{"formula": "NaRh(CO3)2", "sg": "R-3", "xc": "r²SCAN", "bulk modulus [GPa]": 78}
{"formula": "Rb(N2)(N3)", "sg": "Pmmn", "xc": "r2SCAN+rVV10 shifted to the HSE06 gap", "refractive index at long wavelengths": 1.64, "electronic permittivity": 2.70, "refractive index at 589 nm": 1.68, "birefringence at long wavelengths": 0.500, "birefringence at 589 nm": 0.532, "Abbe number": 25}
{"formula": "orthorhombic Cr2Mo3O12", "sg": "Pbcn", "xc": "r2SCAN+U", "gap slope with pressure [meV/GPa]": -54.6, "calculated gap slope with log volume [eV]": 2.17, "calculated least direct gap slope with log volume [eV]": 1.76, "log moment slope with log volume": 0.05, "hydrostatic bulk modulus [GPa]": 39.7, "measured": "Cr2Mo3O12 (monoclinic P2_1/a (alpha), P21/c): bulk modulus 28.7 GPa (high-pressure synchrotron powder XRD)"}
{"formula": "CdB3O3(OH)5·H2O", "sg": "P-1", "xc": "r2SCAN+rVV10", "energy above hull [meV/atom]": 1, "cohesive energy [eV/atom]": 4.82, "density [g/cm³]": 2.99}
{"formula": "Li5Zn2Al2", "sg": "P-3m1", "xc": "r²SCAN", "unscreened plasma energy of free electrons [eV]": 6.07, "least unscreened plasma energy over polarisations [eV]": 5.35, "lowest plasmon [eV]": 12.34, "plasmonic quality −ε1/ε2 at 633 nm": 0.87, "sunlight absorbed by an opaque piece [%]": 34, "daylight through a 10 nm film [%]": 52}
{"formula": "EuCuSeF", "sg": "P4/nmm", "xc": "r²SCAN", "bulk modulus [GPa]": 69}
{"formula": "AlSAt", "sg": "Pca2_1", "xc": "r2SCAN+rVV10", "field gradient Vzz (Al) [×10²¹ V/m²]": -1.42, "field gradient's asymmetry (Al)": 0.12, "quadrupole coupling size (Al) [MHz]": 5.04, "highest NQR line (Al) [MHz]": 1.51, "field gradient Vzz (S) [×10²¹ V/m²]": -8.54, "field gradient's asymmetry (S)": 0.11}
{"formula": "SrY2S4", "sg": "I-42d", "xc": "r²SCAN", "hole mass (in the ab plane) [m_e]": 0.84, "hole mass (along c) [m_e]": 5.2}
{"formula": "ScVPt2Sn2", "sg": "Pmn2_1", "xc": "r2SCAN shifted to the HSE06 gap", "calculated onset above band gap [eV]": 0.22, "onset of direct absorption at 10 per μm [eV]": 0.66, "direct absorption at 589 nm [per μm]": 46, "efficiency of an ideal solar cell 0.5 μm thick by direct absorption [%]": 1.1}
{"formula": "Cr2NiRh6", "sg": "Fmmm", "xc": "r²SCAN", "states at the Fermi level [per eV per atom]": 0.91}
{"formula": "Cu6ScO8", "sg": "Fm-3m", "xc": "r²SCAN", "mean Bader charge (Cu) [e]": 1.12, "mean Bader charge (Sc) [e]": 2.14, "mean Bader charge (O) [e]": -1.11}
{"formula": "CaY2Zn", "sg": "P4mm", "xc": "r²SCAN", "volume [Å³/atom]": 30}
{"formula": "Sr8Mg2Ga", "sg": "C2/m", "xc": "r²SCAN", "magnetisation [T]": 0.021, "spin polarisation at Fermi level [%]": -47}
{"formula": "ThRh2Ga", "sg": "P63/mmc", "xc": "r²SCAN", "reflectance (450 nm) [%]": 50, "reflectance (550 nm) [%]": 54, "reflectance (633 nm) [%]": 51, "reflectance (650 nm) [%]": 51}
{"formula": "MgHg4Se5", "sg": "P3m1", "xc": "HSE", "calculated band gap [eV]": 0.2}
{"formula": "Ba4GaSn", "sg": "P-1", "xc": "r²SCAN", "elastic constant (C11) [GPa]": 26.6, "elastic constant (C12) [GPa]": 8.7, "elastic constant (C13) [GPa]": 9.4, "elastic constant (C22) [GPa]": 32.7, "elastic constant (C23) [GPa]": 13.3, "elastic constant (C33) [GPa]": 34.3}
{"formula": "Mg3IrPd2In3", "sg": "P-62m", "xc": "r²SCAN", "interband ε2 (0.5 eV)": 64, "interband ε2 (0.75 eV)": 45, "interband ε2 (1 eV)": 36, "interband ε2 (1.25 eV)": 24, "interband ε2 (1.5 eV)": 25, "interband ε2 (2 eV)": 13}
{"formula": "YBi(PO4)2", "sg": "I-4m2", "xc": "r²SCAN", "field gradient Vzz (Y) [×10²¹ V/m²]": -5.05, "field gradient's asymmetry (Y)": 0.00, "field gradient Vzz (Bi) [×10²¹ V/m²]": -12.2, "field gradient's asymmetry (Bi)": 0.00, "quadrupole coupling size (Bi) [MHz]": 125, "highest NQR line (Bi) [MHz]": 20.8}
{"formula": "C10H24Cl2GeP2", "sg": "C2/c", "xc": "r2SCAN+rVV10", "mean electron mass [m_e]": 1.90}
{"formula": "AcPa9O20", "sg": "P-1", "xc": "r²SCAN", "electrons per atom (filled shells, Pa 5f)": 1.7, "band centre from the Fermi level (filled shells, Pa 5f) [eV]": -3.05, "electrons per atom (filled shells, O 2p)": 4.6, "band centre from the Fermi level (filled shells, O 2p) [eV]": -5.98}
{"formula": "Cs4CaCd3Cl12", "sg": "Im-3m", "xc": "r2SCAN+rVV10 shifted to the HSE06 gap", "refractive index at long wavelengths": 1.76, "electronic permittivity": 3.09, "refractive index at 589 nm": 1.79, "Abbe number": 37, "onset of direct absorption at 1 per μm [eV]": 4.69, "calculated onset above band gap [eV]": 0.59}
{"formula": "MgIn4Sn4", "sg": "I4/mmm", "xc": "r²SCAN", "states at Fermi level with spin-orbit coupling [per eV per atom]": 0.45}
{"formula": "Ba2Rh3Bi5", "sg": "Ibam", "xc": "r2SCAN+rVV10", "states at the Fermi level [per eV per atom]": 0.42}
{"formula": "TlGaUBr6", "sg": "P-31c", "xc": "r2SCAN+U", "mean Bader charge (Tl) [e]": 0.75, "mean Bader charge (Ga) [e]": 0.70, "mean Bader charge (U) [e]": 2.25, "mean Bader charge (Br) [e]": -0.62}
{"formula": "LaFe2Co2B", "sg": "Cmm2", "xc": "r²SCAN", "nearest neighbours (Co–B) [Å]": 2.07, "nearest neighbours (Fe–B) [Å]": 2.13, "nearest neighbours (Fe–Co) [Å]": 2.42, "nearest neighbours (La–Co) [Å]": 2.93, "nearest neighbours (La–Fe) [Å]": 3.01}
{"formula": "La2In3SnTe6", "sg": "C2/m", "xc": "r2SCAN+rVV10", "plasma frequency [eV]": 1.91, "rms Fermi velocity [×10⁵ m/s]": 3.47, "resistivity times mean free path [×10⁻¹⁶ Ω m²]": 52.7, "lowest plasma frequency [eV]": 1.31, "highest plasma frequency [eV]": 2.18, "resistivity times mean free path along best axis [×10⁻¹⁶ Ω m²]": 43.1}
{"formula": "WRu5", "sg": "Amm2", "xc": "r²SCAN", "resistivity times mean free path along worst axis [×10⁻¹⁶ Ω m²]": 10.7}
{"formula": "CaMgNi2Ge2", "sg": "P-3m1", "xc": "r²SCAN", "field gradient Vzz (Ge) [×10²¹ V/m²]": 3.24, "field gradient's asymmetry (Ge)": 0.00, "quadrupole coupling size (Ge) [MHz]": 15.4, "highest NQR line (Ge) [MHz]": 2.56}
{"formula": "C2H6KNO4S2", "sg": "P2_1/c", "xc": "r2SCAN+rVV10", "mean electron mass [m_e]": 0.67}
{"formula": "Rb5SbO5", "sg": "C2", "xc": "r²SCAN", "electrons per atom (filled shells, O 2p)": 5.2, "band centre from the valence band top (filled shells, O 2p) [eV]": -1.43}
{"formula": "Cu2HfIn", "sg": "Fm-3m", "xc": "r²SCAN", "states at the Fermi level per eV per atom of its element (Cu 3d)": 0.072, "states at the Fermi level per eV per atom of its element (Hf 5d)": 0.67, "states at the Fermi level per eV per atom of its element (In 5s)": 0.010, "states at the Fermi level per eV per atom of its element (In 5p)": 0.17}
{"formula": "La2MgFeC", "sg": "P4/mmm", "xc": "r²SCAN", "interband ε2 (3 eV)": 9.8, "interband ε2 (5 eV)": 5.2}